Calculated properties

When Zr2CoAg (Amm2) (-1% biaxial strain in the (010) plane) is calculated with DFT-LDA, the calculated VBM–CBM gap is 0.00 eV.
We ran DFT (PBE) on ClNV (Cmmm, orthorhombic) (pressurized to 2 GPa) and found that its lattice parameter a is 6.312 Å, its cell length b is 8.688 Å, its unit cell dimension c is 2.979 Å, its theoretical density is 4.082 g/cm3, its mean nearest-neighbor separation is 2.057 Å and its distance from nitrogen to the closest atom in its first coordination shell is 1.875 Å.
We ran DFT (PBE) on ordered Cs0.25K0.75Cl (Pm-3m, cubic) ((001) in-plane biaxial strain of +1.6%) and found that its lowest optical phonon frequency at Γ (imaginary shown as negative) is 34.42 cm^-1.
When 15R-CSi is calculated with DFT (PBE), the cell volume per atom is 10.9 Å³ per atom. Experiment gives CSi (P3m1) a volume of 10.33 Å³/atom (diffraction).
We ran SevenNet-l3i5 (machine-learned potential) on Hf3NbS8 (I-42m) (remark: without LO-TO splitting) and found that its highest-frequency Γ mode without LO–TO splitting is 379 cm^-1.
We ran DFT (PBEsol) on CoMn (Pmmn, orthorhombic) and found that its theoretical density is 9.382 g/cm3, its mean nearest-neighbor separation is 2.401 Å, its lattice parameter a is 2.401 Å, its cell length b is 3.451 Å, its unit cell dimension c is 4.865 Å and its avg. NN distance at the Mn site (8 neighbors) is 2.411 Å.
We ran r2SCAN meta-GGA on theta-CuGa2 (P4/mmm, tetragonal) ((001) in-plane biaxial strain of -2.25%) and found that its lowest optical phonon frequency at Γ (imaginary shown as negative) is 76.73 cm^-1.
We ran DFT (PBEsol) on N4NbTi2V (Pmmm, orthorhombic) and found that its cell volume per atom is 9.4 Å³ per atom.
When Ag5Ba2LaO6 (C2/m, monoclinic) is calculated with DFT (PBEsol), the mean first-shell distance at the O site is 2.441 Å.
We ran DFT (PBE) on Eu2SeTe (R-3m) (+0.8% biaxial strain in the (0001) plane) and found that its mean carrier speed at the Fermi energy is 1.394 10⁵ m/s, its largest single-site spin moment (m_max) is 6.609 μB, its energy difference ΔE with respect to the unstrained lattice is 0.607 meV atom⁻¹ and its half-trace of the in-plane stress tensor (compression negative) is 0.526 GPa.
When Cu2GaAlO4 (P-3m1) (+1% uniaxial strain along [11-20], other dimensions held) is calculated with DFT (PBEsol) (remark: doubtful), the hole eff. mass (directional harmonic avg.) is 3.045 m0.
We ran SevenNet-l3i5 (machine-learned potential) on CuTa2 (P4/mmm, tetragonal) (remark: doubtful: it relaxed to a cell whose proportions differ from the given one's by over 8%) and found that its stiffness matrix element C44 is 46.25 GPa, its isotropic Poisson ratio (VRH) is 0.404, its polycrystalline longitudinal sound velocity is 4.240 km s⁻¹, its shear sound speed (polycrystalline) is 1.699 km s⁻¹ and its Debye temperature from elastic constants is 217.4 K.
When ordered Sn0.5Ge0.5 (P63/mmc, hexagonal) is calculated with rev-vdW-DF2 (remark: doubtful: it relaxed to a cell whose proportions differ from the given one's by over 8%), the bulk modulus B0 is 49 GPa.
We ran SCAN on ordered W0.5Mo0.5O3 (P4/mmm, tetragonal) (remark: doubtful: it includes the strain energy of another functional's geometry) and found that its ΔHf is -2.12 eV atom⁻¹.
We ran DFT (PBE) on a sheet of Sb4Se3Te3 (+1.5% uniaxial strain along a shortest lattice vector) and found that its CBM depth below vacuum is 4.74 eV.
When GeHfSiTa (Pmn21, orthorhombic) is calculated with DFT (PBE), the theoretical density is 10.95 g/cm3, the mean nearest-neighbor separation is 2.653 Å, the lattice parameter a is 3.664 Å, the cell length b is 7.790 Å, the unit cell dimension c is 4.890 Å and the avg. NN distance at the Hf site (11 neighbors) is 2.935 Å.
When Fe3Ni2 (P4/mmm, tetragonal) ((001) in-plane biaxial strain of -2.4%) is calculated with DFT (PBE), the cell volume per atom is 11.1 Å³ per atom.
We ran DFT (PBE) on a sheet of Si (remark: without LO-TO splitting) and found that its highest-frequency Γ mode without LO–TO splitting is 586 cm^-1.
We ran PBEsol+SOC on tetragonal ClLaO (P4/nmm, tetragonal) and found that its cell volume per atom is 18.9 Å³ per atom. As measured, it has a volume of 19.47 Å³/atom (293 K, diffraction).
We ran PBE+D3(BJ) on ordered Ba0.25Ca0.75O (C2/m, monoclinic) ((010) in-plane biaxial strain of -0.75%) and found that its cell volume per atom is 15.8 Å³ per atom.
When Hg2MnSn2 (Fmmm, orthorhombic) is calculated with MACE-MPA-0 (machine-learned potential), the cell volume per atom is 24.8 Å³ per atom.
We ran DFT-LDA on AlInSe3 (R-3c, rhombohedral) and found that its ΔHf is -0.58 eV atom⁻¹.
When MgMnO8Ti4 (F-43m, cubic) is calculated with MACE-MPA-0 (machine-learned potential), the polycrystalline longitudinal sound velocity is 6.960 km s⁻¹, the shear sound speed (polycrystalline) is 2.817 km s⁻¹ and the Debye temperature from elastic constants is 422.1 K.
We ran DFT (PBEsol) on Al2Cu (P-3m1, trigonal) ((11-20) in-plane biaxial strain of +3%) and found that its lowest optical phonon frequency at Γ (imaginary shown as negative) is 139.5 cm^-1.